Computed values

GLLB-SC predicts that Bi2WO6 (Cmce) (remark: doubtful) has a mean electron effective mass of 0.44 m_e.

r2SCAN meta-GGA gives ordered Ba1.5Sr0.5ZrNbO6 (I4mm) (uniaxial strain ∥ [001]: +1%, transverse dimensions constant) a calculated band gap of 0.00 eV.

DFT (PBEsol) predicts that ordered Hf0.25Zr0.5Ti0.25O2 (P-4m2) has a lattice constant a of 3.528 Å, a lattice constant c of 10.29 Å, a density of 6.961 g/cm³, a mean distance to the nearest neighbour of 2.026 Å, a shortest distance from Hf to its first shell of neighbours of 2.044 Å and a longest distance from Hf to its first shell of neighbours of 2.044 Å.

DFT (PBE) predicts that ScTi2V (Pmm2) has a volume of 17.8 Å³/atom.

DFT (PBEsol) predicts that SnSi2O6 (C2) (+2.4% biaxial strain in (100), no Poisson relaxation) (remark: doubtful) has a hole mass (harmonic mean over directions) of 3.362 m_e.

DFT (PBE) gives TiZr3O8 (I4/mmm) (on the lattice of HfZr3O8) a calculated band gap of 1.62 eV.

DFT (PBE) gives Sb2AlP3 (P-3m1) a density of states within about 0.2 eV of the Fermi level of 0.341 states/eV per atom.

DFT-LDA predicts that GaAlP2 (P3m1) (+2.4% biaxial strain in the (11-20) plane) has a hole mass (harmonic mean over directions) of 0.281 m_e, an energy relative to the unstrained cell of 13.28 meV/atom and a mean in-plane stress, positive in tension of 4.357 GPa.

DFT (PBEsol) predicts that rock-salt LaS (Fm-3m) has a density of states within about 0.2 eV of the Fermi level of 0.539 states/eV per atom, a mean Fermi velocity of 7.332 10⁵ m/s and a melting point of 2658 K. Measurements on LaS (Fm-3m) find a melting point of 2300 °C.

DFT (PBEsol) predicts that Ga3AlN3P (Cm) (-2% uniaxial strain along [001]) has a density of states within about 0.2 eV of the Fermi level of 0.016 states/eV per atom, an energy relative to the unstrained cell of 3.328 meV/atom and a uniaxial stress, positive in tension of -4.022 GPa.

HSE06@PBE predicts that NbS2Cl2 (C2/m) (-2.4% uniaxial strain along [100], other dimensions held) has a calculated band gap of 2.33 eV. Measurements on unstrained NbS2Cl2 (C2/m) find a band gap of 1.89 eV (single crystal, 298 K, indirect, optical absorption).

DFT (PBEsol) predicts that β-Si3N4 (P63/m) (-2.4% biaxial strain in (0001), no Poisson relaxation) has a calculated band gap of 3.97 eV. Experimentally, unstrained Si3N4 (amorphous) has a band gap of 5.0 eV (stoichiometric).

DFT (PBE) gives SrIn2 (P63/mmc) (-1% uniaxial strain along [1-100]) a volume of 30.4 Å³/atom.

DFT-LDA predicts that Pb3Si3C4Ge2 (P3m1) (-1% uniaxial strain along [1-100]) has a density of states within about 0.4 eV of the Fermi level of 0.184 states/eV per atom.

DFT (PBE) predicts that SnSi2 (P6/mmm) has a density of states within about 0.2 eV of the Fermi level of 0.553 states/eV per atom, a mean Fermi velocity of 11.07 10⁵ m/s and an energy relative to the Imm2 structure of 315.4 meV/atom.

PET-MAD-S 1.6 (machine-learned potential) gives cubic GeTe a shear modulus (Hill average) of 37.43 GPa, a Young's modulus (Hill average) of 89.69 GPa, an elastic constant C11 of 148.0 GPa, an elastic constant C12 of 0.24 GPa, an elastic constant C44 of 22.86 GPa and a Poisson's ratio (Hill average) of 0.198. Experimentally, GeTe (R3m) has a shear modulus of 20 GPa (resonant ultrasound spectroscopy at room temperature) and a Poisson's ratio of 0.27 (resonant ultrasound spectroscopy at room temperature). Experimentally, GeTe (rhombohedral, R3m) has a Young's modulus of 58.5 GPa (ceramic, 300 K, derived from ultrasonic sound velocities).

PET-OMat-S (machine-learned potential) predicts that NbFeZn2 (P4/mmm) has a volume of 14.6 Å³/atom.

DFT (PBE) gives ErCoGe (Pnma) a formation energy of -0.68 eV/atom.

r2SCAN meta-GGA predicts that γ-CuBr (F-43m) has a mean electron effective mass of 0.19 m_e. As measured, CuBr (F-43m) has an electron mass of 0.21 m_e (quoted handbook value).

PET-OMat-S (machine-learned potential) predicts that NiTi2S2Se2 (Cm) (-1% uniaxial strain along [100]) has an energy relative to the unstrained cell of 0.632 meV/atom and a uniaxial stress, positive in tension of -1.156 GPa.

r2SCAN+D3(BJ) gives Sn3S4Se2 (Cm) (-1.5% biaxial strain in the (001) plane) (remark: doubtful) a mean electron effective mass of 0.39 m_e.

GFN1-xTB (tight binding) gives In4P3N (P-43m) ((001) in-plane biaxial strain of -0.8%) a volume of 24.1 Å³/atom.

DFT-LDA predicts that a free-standing 2D crystal of GeSb2Se2Te2 has a calculated band gap of 0.63 eV.

SevenNet-0 (machine-learned potential) predicts that Na2PO8Br (P3) has a lowest optical phonon at the zone centre (negative if imaginary) of -58.17 cm⁻¹.

PET-OMat-S (machine-learned potential) predicts that GaAlPSb (R3m) has a shear modulus (Hill average) of 33.44 GPa, a Young's modulus (Hill average) of 84.18 GPa, an elastic constant C11 of 110.8 GPa, an elastic constant C12 of 35.04 GPa, an elastic constant C13 of 27.46 GPa and an elastic constant C33 of 121.7 GPa.

HSE06 hybrid DFT predicts that perovskite YCrO3 (collinear AFM, moments changing sign from one (110) plane to the next) has a calculated band gap of 4.38 eV.

PET-OMAD-S (machine-learned potential) predicts that ordered Zr0.25Ti0.75Si (Pmm2) has a volume of 15.1 Å³/atom.

HSE06@PBE predicts that orthorhombic MgGeN2 (uniaxial strain ∥ [010]: +2%) has a calculated smallest direct gap of 3.994 eV. In experiments on MgGeN2 (Pna21), the band gap is 4.28 eV (film, optical transmittance).

MACE-MPA-0 (machine-learned potential) predicts that MnFePtCo5 (Pmmm) has a bulk modulus of 180 GPa.

DFT (PBE) gives CsPbBr2Cl (P4/mmm) ((110) in-plane biaxial strain of -1%) an energy relative to the unstrained cell of 0.931 meV/atom and a mean in-plane stress, positive in tension of -0.337 GPa.

r2SCAN meta-GGA predicts that CaPbHf2O6 (P4/mmm) has a calculated smallest direct gap of 3.554 eV.

MACE-MPA-0 (machine-learned potential) predicts that tetragonal BaFe2As2 (I4/mmm) (-2.25% biaxial strain in the (110) plane, other dimensions held) has an energy relative to the unstrained cell of 14.69 meV/atom and a mean in-plane stress, positive in tension of -5.612 GPa.